At the r2SCAN+rVV10 level, a (001)-oriented ordered W<sub>0.6</sub>Mo<sub>0.4</sub>Si<sub>2</sub> surface [Fmmm] (d<sub>slab</sub> = 11.3 Å) shows a work function φ of 4.22 eV.
Experiment gives undoped CdIn2Se4 (P-42m) a band gap of 1.55 eV (photocurrent spectral response in a photoelectrochemical cell). At the r2SCAN meta-GGA level, the point defect V<sub>Se</sub><sup>0</sup> in pseudocubic cadmium indium selenide (28 atoms/cell) shows a calculated widest DOS gap near the Fermi level E<sub>F</sub> of 1.506 eV and a calculated HOMO-LUMO gap of 1.506 eV.
According to r2SCAN meta-GGA, the point defect Al<sub>Si</sub> in Ge<sub>2</sub>SiC [P-4m2] (on 1 of 8 sublattice sites) has a lattice constant a of 3.552 Å, a lattice constant c of 5.223 Å, a mean distance between the dopant and its 4 nearest neighbours of 2.372 Å and a volumetric strain based on volume per atom of 0.436 %.
At the MS2 level, a (11-20)-oriented Ga<sub>3</sub>PAsSb surface [P3m1] (d<sub>slab</sub> = 6.2 Å) shows an E<sub>vac</sub> − E<sub>VBM</sub> of 5.19 eV.
At the r2SCAN meta-GGA level, ordered Sn<sub>0.5</sub>Si<sub>0.5</sub>HfO<sub>4</sub> [Pmmm] shows an atomic volume of 11.3 Å3/atom.
At the PET-MAD-S 1.6 (machine-learned potential) level, a (11-20)-oriented ordered Hf<sub>0.5</sub>Ti<sub>0.5</sub>N surface [P-6m2] (d<sub>slab</sub> = 9.0 Å) shows a γ<sub>surf</sub> of 2.79 J/m^2.
At the GLLB-SC level, an isolated sheet of ordered GaSe<sub>0.5</sub>S<sub>0.5</sub> [P3m1] (N = 3 layers) shows a calculated bandgap energy of 2.38 eV.
At the vdW-DF-C09 level, the point defect As<sub>i</sub><sup>0</sup> in Al<sub>3</sub>NPAs [Imm2] (30 atoms/cell) shows a total spin magnetic moment of the cell of 0.934 μ_B and a largest local magnetic moment (spin contribution) of 0.346 μ_B.
At the PBE+D3 level, a (010)-oriented Hg<sub>6</sub>SeTe<sub>5</sub> surface [Cm] (d<sub>slab</sub> = 20.5 Å) (remark: doubtful: it includes the strain energy of another functional's geometry) shows a γ<sub>surf</sub> of 0.26 J/m^2.
According to HSE06 hybrid DFT, a (11-20)-oriented ordered Sc<sub>0.5</sub>Al<sub>0.5</sub>N surface [P3m1] (d<sub>slab</sub> = 5.0 Å) has an E<sub>vac</sub> − E<sub>VBM</sub> of 4.95 eV.
According to DFT (PBE), the point defect In<sub>Si</sub> (site 2 of 5) in ordered Si<sub>2.5</sub>Ge<sub>1.5</sub>C [Cm] (on 1 of 15 sublattice sites) has a lattice constant a of 6.263 Å, a lattice parameter b of 3.618 Å, a lattice constant c of 15.44 Å, a mean distance between the dopant and its 4 nearest neighbours of 2.495 Å and a volumetric strain based on volume per atom of 1.324 %.
At the DFT-LDA level, the point defect V<sub>Mo</sub><sup>0</sup> in cubic Laves phase ZrMo<sub>2</sub> (24 atoms/cell) shows a mean density of states in a window of roughly ±0.4 eV centred on E<sub>F</sub> of 0.876 states/eV per atom.